First-principles data

We ran r²SCAN + Boltzmann transport with a constant mean free path on hexagonal LaZnSn in P6₃/mmc, hexagonal (r2SCAN-relaxed structure) (remark: this method missed its lab check; the mean Hall coefficient's sign depends on the scattering that is assumed) and found that its low-field ordinary Hall constant at 295 K for a field applied along the a direction (positive if hole-like) is -34.3 ×10⁻¹⁰ m³/C, its ordinary weak-field Hall coefficient at 295 K with the field along the c axis (negative for electron-like carriers) is -13.0 ×10⁻¹⁰ m³/C and its ordinary Hall effect (OHE) coefficient averaged over orientations at 295 K (weak field, negative for electrons) is -27.2 ×10⁻¹⁰ m³/C.
When the decomposition of surface-bound CH₂C(CH)O to surface-bound CH₂C(C)O and hydrogen adatom on Ru(0001) is calculated with rev-vdW-DF2, the C-H bond length in the transition state (breaking bond) is 1.61 angstrom, the absolute value of the transition-state imaginary frequency, frozen slab is 836 1/cm, the net atomic Bader charges summed over the adsorbate in the transition state is -0.95 e and the ZPE correction to the forward barrier is -0.12 eV.
We ran ωB97X-D3(BJ) on the transition state of the gas-phase reaction MoO2Br2 + B(OH)(OSiH3)2 → MoO2(OB(OSiH3)2)Br + HBr (singlet path; second reactant: a molecular model of boron's hydroxyl; surface modeled: silica) (remark: another of the model's groups binds in the highest saddle, which may lie too low) and found that its Mo-Br distance (breaking bond) is 2.92 angstrom, its Mo–Br Mayer BO (bond being broken) is 0.48, its H-O distance (breaking bond) is 1.31 angstrom, its H–O Mayer BO (bond being broken) is 0.29, its d(Mo–O) of the forming bond is 2.08 angstrom and its Mo–O Mayer bond order (forming bond) is 0.53.
We ran vdW-DF2 on the SiF₄ adsorption complex on clean Cu(111) (molecular adsorbate, areal density 1.14 nm⁻²) (remark: the same calculation in r2SCAN+rVV10 missed its lab check) and found that its E_ads (negative for stable adsorption) is -0.21 eV.
We ran DFT (r2SCAN) on Ru at the Σ5 (310)[001] symmetric tilt grain boundary in fcc Ir (one solute atom per 0.94 nm²) (remark: this method missed its lab check) and found that its E_seg at the most favorable segregation site, relative to a substitutional site in bulk Ir (negative if bound) is -0.07 eV.
When the elementary step CH₂CHCH₂* → CH₂CHCH* + H* at the Al/Co-terminated (110) surface of CoAl is calculated with r²SCAN+rVV10//rev-vdW-DF2 (remark: the same calculation in rev-vdW-DF2 missed its lab check; the slab's lower magnetic state isn't used), the activation energy from the adsorbed reactant is 0.48 eV.
When SiCl₂ on hydroxylated α-cristobalite SiO₂(101) with 4.9 Q3 silanols per nm² (coverage 0.61 per nm², reacted: SiOHCl2 (with OH from the surface, on Si)) is calculated with r²SCAN+rVV10 (remark: this method missed its lab check; other products may be lower), the reactive adsorption energy relative to the gas-phase molecule (negative = exothermic) is -1.90 eV.
When a substitutional nitrogen impurity (N_O) in amorphous In-Ga-Zn-O of composition In:Ga:Zn = 10:1:1 (O site with Zn–O = 2.03 Å and In–O = 2.13, 2.16, 2.37 Å before defect formation) is calculated with HISS (remark: a learned potential made the glass; not checked against measurements, and a related check on crystals missed; one site in one model), the O-vacancy filling reaction energy vs. ½N₂ (q_empty = 0, q_filled = -1, E_F at CBM, favorable below zero) is 0.37 eV and the O-vacancy filling reaction energy vs. ½N₂ (q_empty = +2, q_filled = -1, E_F at CBM, favorable below zero) is 0.38 eV.
We ran DFT (PBEsol) on the (012) twin interface in monoclinic ZrO₂ (remark: from thin grains and few k-points, so it can be tenths of an eV off; the two grains' band edges are offset, which narrows the gap; a lower structure may exist; may depend on the cell's size) and found that its energy of the highest occupied state relative to the bulk valence-band top is -0.10 eV and its lowest unoccupied level with respect to the bulk conduction band bottom is 0.06 eV.
When Sb on Ge's site at the extrinsic stacking fault on (111) in cubic Ge (germanium) in Fd-3m, cubic (q = 0, impurity together with the carrier it contributes, as at high dopant concentration) is calculated with r²SCAN (VASP) (remark: not checked against measurements), the segregation energy at the site closest to the fault plane (negative = bound) is -0.015 eV and the segregation energy at the lowest-energy site near the fault (negative = bound) is -0.053 eV.
When the reaction SiHI2* → SiI2* + H* on Si-terminated tetragonal MoSi2(112) is calculated with harmonic transition-state theory on RPBE//rev-vdW-DF2 (remark: a pose with a barely broken bond is lower), the log₁₀(k_−1/s⁻¹), reverse step, per site with θ = 1 for each reacting adsorbate, T = 300 °C is 6.2.
In the lab, Nb3In (Pm-3n) shows a = 5.303 Å (diffraction). When cubic Nb₃In in Pm-3n, cubic is calculated with DFT (r2SCAN) (remark: the lattice has imaginary phonons at 295 K in one or more functionals), the lattice constant a is 5.309 angstrom.
When an O atom (bonded to 2 In and 2 Zn; 2.53 Å from the defect) at interstitial H (charge -1; as H on metal; nearest metals In at 1.8 Å, In at 2.1 Å, Zn at 2.5 Å, Ga at 2.5 Å and Zn at 3.2 Å) in amorphous oxide with a metal composition of In:Ga:Zn = 4:2:3 is calculated with LAK on r²SCAN geometries (remark: such values missed their lab check; a learned potential made the glass; usually not the lowest form at this charge), the ¹⁷O quadrupole coupling C_Q (eQV_zz/h) is 2.55 MHz.
We ran HSE06 ΔSCF on r²SCAN+rVV10 geometries on a surface Hf atom (bonded to 6 O, and to N of the adsorbate; 1.0 Å below the adsorbate-free surface's top heavy atom; one of 3 alike) beside the adsorbed product of the step Hf(NEtMe)4 → Hf(NEtMe)3* + NEtMe* on clean monoclinic HfO₂(-111) slab (adsorbed at an areal density of 0.76/nm²) (remark: its lab check passed, but had no case like this; its calibration, in a metal, may not carry over; the product may have lower forms; less sure for a transition metal in a compound) and found that its E_B(Hf 4f7/2) (adsorbate-free surface E_vac = 0, calibrated to one experimental line) is 21.54 eV.
When NbRh in Pmma is calculated with DFT (PBEsol) (remark: not checked against measurements; the lattice has imaginary phonons at 295 K in one or more functionals), the (ħω_p,a)² is 20.0 eV², the squared Drude plasma frequency (ħω_p)² along b is 36.2 eV² and the ħ²ω_p² (Drude, E ∥ c) is 35.0 eV².
When cubic Zr₃Cu₂Zn in Fd-3m, cubic (r2SCAN-relaxed structure) is calculated with hybrid DFT (HSE06), the ρ₀λ product (constant mean free path approximation) is 18.1 ×10⁻¹⁶ Ω m².
When gaseous BiCl (name: bismuth monochloride) is calculated with ωB97M-V without VV10//ωB97X-D3(BJ), the electric dipole moment is 3.00 D.
We ran RPBE on diffusion of the Al self-interstitial along the Σ3 (112)[1-10] symmetric tilt grain boundary in L12 Al3Sc (remark: not checked against measurements) and found that its defect segregation energy, E_seg, from the Al₃Sc bulk to the boundary (negative for attraction) is -1.92 eV.
When a Ga dangling bond (backed by two As and one O) with Si in place of the Ga near the interface of Al2O3 on cation-terminated In0.5Ga0.5As(001) (0.4 Å into the In0.5Ga0.5As from interface 1, the upper cation-terminated (001) face of In0.5Ga0.5As against Al2O3) is calculated with hybrid DFT (HSE06) (remark: one site in one model; the defect moves or rebonds away from this site), the net spin polarization N↑ − N↓ in charge state +1 is 1 Bohr magnetons, the nearest-neighbour distance of the Si atom (Si–O), q = +1 is 1.644 angstrom, the IAO-based partial atomic charge on Si at total charge +1 is 0.73 e and the max. Hirshfeld spin per atom (Si, q = +1) is 0.50 Bohr magnetons.
When the gas-phase dissociation GaCl2(OPh)⁺ → GaCl2 + OPh⁺ is calculated with ωB97M-V//ωB97X-D3(BJ) (remark: not checked against measurements), the dissociation energy at 0 K is 3.28 eV.
We ran DFT (PBEsol) on a W substitutional on C (W_C) in 4H-silicon carbide (4H polytype, C(h) site, neutral, W relaxed off-site into an interstitial-vacancy-like configuration) (remark: from a small supercell, whose images affect the defect strongly) and found that its d(W–Si) for the nearest Si atom among the neighbours of W and of its original site is 2.23 angstrom, its k_stretch(W–Si) for the Si closest to W among those adjacent to it or to its initial site is 21.2 eV/Å², its d(W–Si) for the 2nd–3rd closest Si neighboring W or its starting site is 2.24 angstrom, its W–Si bond-stretching force constant k (2nd–3rd closest Si among the neighbours of W and of its original site) is 18.0 eV/Å², its W–C distance for the 2 nearest C atoms among the neighbors of W and of its initial site is 2.33 angstrom and its W–C stretching force constant for the 2 nearest C atoms among the neighbors of W and of its initial site is 6.7 eV/Å².
We ran LAK on r²SCAN geometries on an O atom (bonded to 2 Ga and 2 Zn; to 2 Ga and 1 Zn without the defect; 3.58 Å from the defect) at an O vacancy (charge +2; the missing O was bonded to 1 Ga and 3 Zn; nearest metals Zn at 2.2 Å, Zn at 2.4 Å, Ga at 2.4 Å, Zn at 2.6 Å and Ga at 3.1 Å) in amorphous oxide with a metal composition of In:Ga:Zn = 1:1:4 (remark: such values missed their lab check; a learned potential made the glass) and found that its ¹⁷O quadrupole coupling C_Q (eQV_zz/h) is 3.77 MHz.
We ran DFT (r2SCAN) on an oxygen divacancy (V_O–V_O) in alpha-aluminum oxide (ground-state configuration in each charge state) (remark: not checked against measurements) and found that its (+/0) defect level above the top of the valence band is 3.57 eV, its pressure coefficient of the (+1/0) transition level relative to the valence band maximum is -13 meV/GPa and its shift per unit pressure of the (+1/0) trap depth measured from the conduction band edge, E_C − E_T is 62 meV/GPa.
When a C atom (bonded to 3 H and Ga; C-Ga 1.95 Å) of intact adsorbed GaMe3 on bare amorphous InGaZnO₄ substrate (adsorbed at an areal density of 0.86/nm²) is calculated with PBEsol ΔSCF on r²SCAN+rVV10 geometries (remark: its lab check passed, but had no case like this; one small patch, and a learned potential made the glass; at best metastable, as a reacted form is lower), the E_B(C 1s) (adsorbate-free surface E_vac = 0, calibrated to one experimental line) is 289.16 eV.